Calculated properties

| formula | symmetry | case | functional | mean atomic volume [Å3/atom] | lab value |
|---|---|---|---|---|---|
| CdS | P6_3mc, #186 | P = 6 GPa | r²SCAN | 23 | CdS (F-43m) at ambient pressure: volume = 24.81 Å³/atom (diffraction) |
| InAu2AsS4 | P1 | - | r²SCAN | 26 | - |
| B2PSb | R3m, #160 | - | r²SCAN | 15 | - |
| Ta4Nb4NiPd3 | I4mm | - | HSE06 | 16 | - |
| Mg2Cd3S4Se | R3m | -0.75% biaxial strain in the (10-10) plane | r²SCAN | 25 | - |
| BiSbO4 | P1, #1 | - | BEEF-vdW | 14 | BiSbO4 (C2/c): volume = 12.86 Å³/atom (293 K, diffraction) |
| LiS2 | P2_1/c, #14 | - | rMS-RPBEl | 22 | - |
| CsZnI3 | Cmc2_1, #36 | - | LDA | 39 | - |
| CdO | Cmc2_1, #36 | - | GGA-PBEsol | 16 | CdO (Fm-3m): volume = 12.95 Å³/atom (diffraction) |
| SrAl4 | I4/mmm, #139 | - | HSE12 | 22 | - |
| CuFeS2 | C2 | - | GGA-PBEsol | 16 | CuFeS2 (I-42d): volume = 18.22 Å³/atom (diffraction) |
| Pb2BiNbO6 | P4/mmm, #123 | - | GGA-PBEsol | 15 | - |